DFT results

formula  symmetry  case  theory  average volume per atom [Å³/atom]  measured
rhombohedral Ge7C5  R3  -  PBEsol  14  -
anatase iridium oxide  -  -  PBE  12  IrO2 (P42/mnm): volume = 10.68 Å³/atom (diffraction)
tetragonal sodium lanthanum tungstate (NaLaW2O8)  I-4  +3% uniaxial strain along [001]  PBE  15  -
tetragonal PtW  P4/mmm  -1.5% uniaxial strain along [110]  optB88-vdW  16  -
orthorhombic Ti3HfCN  Amm2  -3% uniaxial strain along [100]  PET-OMAD-S (machine-learned potential)  13  -
orthorhombic NbTaAs2  Imm2  +2.4% biaxial strain in the (100) plane  MACE-MPA-0+D3(BJ) (machine-learned potential)  17  -
rhombohedral Cd5S2SeTe2  R3m  -2.25% uniaxial strain along [0001]  Stillinger-Weber (force field)  29  -
rhombohedral AlBNP  R3m  -  r²SCAN+D3(BJ)  11  -
tetragonal bismuth dioxide (BiO2)  I4_1/amd  -  MACE-MPA-0 (machine-learned potential)  18  BiO2 (P21/m): volume = 23.80 Å³/atom (298 K, diffraction)
monoclinic WPtSe2Te2  Pm  -  rev-vdW-DF2  24  -
trigonal Zn2MgSe3  P3m1  -  rSCAN  24  -
GaAlNAs  P3m1  +1% biaxial strain in the (0001) plane  PBE  17  -